formula & space group & case & method & remark & result & experiment \\
\hline
Sc$_{3}$CoGa$_{3}$Ge$_{2}$ & P$\bar{6}$2m & - & HSE12s & - & D(E) averaged from about 0.2 eV below to about 0.2 eV above E$_{F}$ 0.206 states/eV per atom & - \\
RbCN & Pmmn & - & MACE-MPA-0 (machine-learned potential) & without LO-TO splitting & maximum zone-center phonon frequency (no LO-TO splitting) 2133 cm-1 & - \\
Hf3Al & Pm-3n & - & PET-OMat-S (machine-learned potential) & - & ΔH$_{f}$ -0.16 eV per atom & - \\
Fe$_{3}$As$_{2}$O$_{8}$ & P$\bar{1}$ & (001) biaxial strain, ε = -2% & HISS & - & total magnetic moment per atom 0.92 Bohr magnetons per atom & - \\
chalcopyrite CuGaTe$_{2}$ & I$\bar{4}$2d & uniaxial [110] strain of -0.5% & PBEsol & - & directional harmonic mean hole mass ⟨1/m$_{h}$*⟩⁻¹ 0.097 m_0; energy difference ΔE with respect to the unstrained lattice 0.155 meV/atom; uniaxial tensile stress (negative in compression) -0.372 GPa & CuGaTe2 (I-42d): hole mass = 0.65 m_e (powder, doped, 300 K, density-of-states mass from measured Seebeck and Hall data) \\
CuCNO & P6$_{3}$mc & - & r2SCAN & - & electron effective mass 0.64 m_0 & - \\
Mn$_{2}$CuCoSe$_{4}$ & P$\bar{4}$2m & - & optB88-vdW & doubtful & D(E) averaged from about 0.2 eV below to about 0.2 eV above E$_{F}$ 0.509 states/eV per atom; spin polarization P close to the Fermi level 84.71 %; highest spin moment of any atom 3.495 μB & - \\
wurtzite CdS & P63mc & -0.5% uniaxial strain along [1-100] & PET-OMAD-S (machine-learned potential) & - & energy difference ΔE with respect to the unstrained lattice 0.093 meV/atom; uniaxial tensile stress (negative in compression) -0.234 GPa & - \\
stannite Cu$_{2}$HgSiTe$_{4}$ & I$\bar{4}$2m & ε = +2% along [100], all other strain components zero & r2SCAN & - & calculated smallest valence-to-conduction band gap at the same k-point 0.218 eV & - \\
Nb$_{2}$NiAl$_{3}$ & P6$_{3}$/mmc & - & r2SCAN & - & V/N 14.7 Å^3/atom & - \\
Cs$_{4}$Pd$_{2}$Te$_{3}$Se & Cmc2$_{1}$ & Cm configuration, 50% heteroatomic pairs & PBEsol & - & polycrystalline P-wave velocity 2.363 km s⁻¹; polycrystalline transverse sound velocity 1.018 km s⁻¹; θ$_{D}$ from the mean sound velocity 104.4 K & - \\
fcc Ar & Fm-3m & - & HSE06+D3 & - & calculated band-gap energy 10.20 eV & band gap = 14.2 eV (exciton series limit in absorption and reflection) \\
RuCu & Pm$\bar{3}$m & - & PBEsol & - & D(E) averaged from about 0.2 eV below to about 0.2 eV above E$_{F}$ 1.280 states/eV per atom; average v$_{F}$ 3.700 10⁵ m/s & - \\
Sc$_{3}$Ni$_{4}$Zn$_{2}$ & C2/m & - & r2SCAN+rVV10 & - & V/N 14.5 Å^3/atom & - \\
Ru$_{4}$ZnGa$_{5}$ & P4/mmm & - & PET-MAD-S 1.6 (machine-learned potential) & - & V/N 13.8 Å^3/atom & - \\
Zr$_{3}$Te$_{2}$ & I4/mmm & (001) biaxial strain, ε = +3% & r2SCAN+D3(BJ) & - & calculated band-gap energy 0.00 eV & - \\
IrSn & Cmcm & - & SCAN & doubtful: it includes the strain energy of another functional's geometry & ΔE relative to Cmcm 0.51 meV/atom & - \\
Y$_{2}$MnPt$_{3}$Si$_{4}$ & P$\bar{4}$m2 & - & HSE06 & without LO-TO splitting & maximum zone-center phonon frequency (no LO-TO splitting) 400 cm-1 & - \\
ordered Si$_{1.5}$Sn$_{0.5}$C & P3m1 & under an applied pressure of 8 GPa & CHGNet 0.3.0 (machine-learned potential) & - & V/N 14.3 Å^3/atom & - \\
ZnB4O7 & Cmcm & - & r2SCAN & - & V/N 7.6 Å^3/atom & - \\
Nb7W & I4/mmm & - & PET-OMat-S (machine-learned potential) & - & incompressibility 183 GPa & - \\
NpPt & Cmcm & +2% biaxial strain in the (001) plane & PBEsol & - & unit-cell edge length a 3.989 Å; unit cell dimension b 10.50 Å; c-axis length 4.107 Å; mass per unit volume 16.69 g/cm^3; mean nearest-neighbour distance 2.826 Å; shortest Pt nearest-neighbour distance 2.826 Å & - \\
CaCr$_{2}$O$_{5}$ & P2$_{1}$/m & - & r2SCAN & not the ground state; doubtful & ΔH$_{f}$ -2.41 eV per atom & - \\
TiVO$_{4}$ & Pmn2$_{1}$ & - & PBEsol & - & polycrystalline P-wave velocity 6.337 km s⁻¹; polycrystalline transverse sound velocity 3.728 km s⁻¹; θ$_{D}$ from the mean sound velocity 555.4 K & - \\